DFT results

Calculations on CaPdF$_{6}$ (#148) (-1% (0001) biaxial strain) with MACE-MPA-0 (machine-learned potential) yield a volume per atom of 16.1 Å³/atom. In experiments on unstrained CaPdF6 (R-3), the volume is 14.18 Å³/atom (diffraction).

With PET-OMAD-S (machine-learned potential), we obtain for Zn$_{3}$InScO$_{6}$ (#160) (under uniaxial strain of +3% in the [11-20] direction) a volume per atom of 12.5 Å³/atom.

Calculations on ordered In$_{0.125}$Al$_{0.875}$N (#156) (-2% (10-10) biaxial strain) with MACE-MPA-0+D3(BJ) (machine-learned potential) yield a volume per atom of 10.7 Å³/atom.

Calculations on ordered Zr$_{0.5}$Ti$_{0.5}$O$_{2}$ (#119) (-1.6% (001) biaxial strain) with DFT (PBEsol) yield a volume per atom of 12.7 Å³/atom.

With DFT (PBE), we obtain for Au$_{3}$In$_{2}$Sb (#12) a volume per atom of 22.7 Å³/atom.

Calculations on Ru2IrNi (P2/m) with PET-OMat-S (machine-learned potential) yield a volume per atom of 13.4 Å³/atom.

With DFT (PBE), we obtain for NaCl-type sodium hydride (-0.75% (001) biaxial strain) a volume per atom of 13.6 Å³/atom. Measurements on unstrained NaH (Fm-3m) find a volume of 14.53 Å³/atom (diffraction).

Calculations on hcp aluminum (+1% (0001) biaxial strain) with DFT (PBE) yield a volume per atom of 16.8 Å³/atom. Experiment gives unstrained Al (Fm-3m) a volume of 16.41 Å³/atom (diffraction).

Calculations on Ca3SiTe (P-6m2) with DFT (r2SCAN) yield a volume per atom of 30.3 Å³/atom.

Calculations on Hf$_{2}$TiNbN$_{4}$ (#31) (-1% (001) biaxial strain) with rSCAN yield a volume per atom of 10.6 Å³/atom.

Calculations on Ni$_{3}$SSe$_{2}$ (#63) with DFT (r2SCAN) yield a volume per atom of 17.0 Å³/atom.

Calculations on PbGe$_{7}$ (#156) with vdW-DF2 yield a volume per atom of 29.5 Å³/atom.

Calculations on HoNi9In2 (P4/mbm) with DFT (PBE) yield a volume per atom of 13.6 Å³/atom.

Calculations on spinel magnesium cobaltite (I41/amd starting geometry) with MACE-MPA-0 (machine-learned potential) yield a volume per atom of 10.0 Å³/atom.

With SevenNet-0 (machine-learned potential), we obtain for B-niobium pentoxide (#15) (under uniaxial strain of -0.5% in the [100] direction) a volume per atom of 12.7 Å³/atom. In experiments on unstrained Nb2O5 (C2/c), the volume is 11.91 Å³/atom (diffraction).

With PET-MAD-S 1.6+D3(BJ) (machine-learned potential), we obtain for rhombohedral barium titanate (#160) a volume per atom of 12.8 Å³/atom. In the lab, it shows a volume of 12.84 Å³/atom (diffraction).

Calculations on ordered Zr$_{0.5}$Hf$_{0.5}$O$_{2}$ (#115) with PET-MAD-S 1.6 (machine-learned potential) yield a volume per atom of 11.2 Å³/atom.

With DFT (PBE), we obtain for Ni3Fe (R-3m) a volume per atom of 11.1 Å³/atom. In experiments on Ni3Fe (Pm-3m), the volume is 11.14 Å³/atom (diffraction).

With PET-OMat-S (machine-learned potential), we obtain for Hg2BiCl (R3m) a volume per atom of 38.8 Å³/atom.

Calculations on ordered Si$_{0.5}$Ge$_{2.5}$Sb$_{4}$ (#6) with DFT (PBE) yield a volume per atom of 31.7 Å³/atom.

Calculations on MgCo$_{6}$Ge$_{6}$ (#191) with DFT (r2SCAN) yield a volume per atom of 12.8 Å³/atom. In experiments on MgCo6Ge6 (P6/mmm), the volume is 13.27 Å³/atom (diffraction).

With PET-OMAD-S (machine-learned potential), we obtain for K$_{2}$TaVO$_{6}$ (#123) (at 4 GPa) a volume per atom of 11.5 Å³/atom.

With PET-OMat-S (machine-learned potential), we obtain for MoTiN$_{2}$ (#123) a volume per atom of 9.9 Å³/atom.

With PBE+D3(BJ), we obtain for zirconium nitride chloride (ZrNCl) (#166) a volume per atom of 17.2 Å³/atom. In experiments on it, the volume is 17.29 Å³/atom (diffraction).

Calculations on wurtzite AlN (P63mc) (+1.2% uniaxial strain along [0001]) with MEAM (force field) yield a volume per atom of 10.5 Å³/atom. When unstrained AlN (P63mc) is measured, the volume is 10.43 Å³/atom (diffraction).

Calculations on Ga$_{2}$AlP$_{3}$ (#156) with GFN1-xTB (tight binding) yield a volume per atom of 22.1 Å³/atom.

With SevenNet-0 (machine-learned potential), we obtain for RuCoNi (#8) (+2.4% (100) biaxial strain) a volume per atom of 12.1 Å³/atom.

Calculations on ZrP$_{2}$S$_{6}$ (#43) (-2.4% (100) biaxial strain) with DFT (PBEsol) yield a volume per atom of 27.0 Å³/atom.

With DFT (PBEsol), we obtain for tetragonal molybdenum digermanide (-0.5% (001) biaxial strain) a volume per atom of 14.7 Å³/atom. Experiment gives unstrained MoGe2 (Pnma) a volume of 15.65 Å³/atom (diffraction).

Calculations on ordered Si$_{0.5}$Ge$_{2.5}$N$_{4}$ (#6) with PET-MAD-S 1.6+D3(BJ) (machine-learned potential) yield a volume per atom of 11.9 Å³/atom.

Calculations on famatinite-type Cu$_{3}$AsSe$_{4}$ (under uniaxial strain of -1.5% in the [100] direction) with DFT (PBE) yield a volume per atom of 22.2 Å³/atom.

Calculations on CsReN$_{2}$F$_{2}$ (#15) (under uniaxial strain of +2% in the [100] direction) with PET-OMat-S+D3(BJ) (machine-learned potential) yield a volume per atom of 19.4 Å³/atom.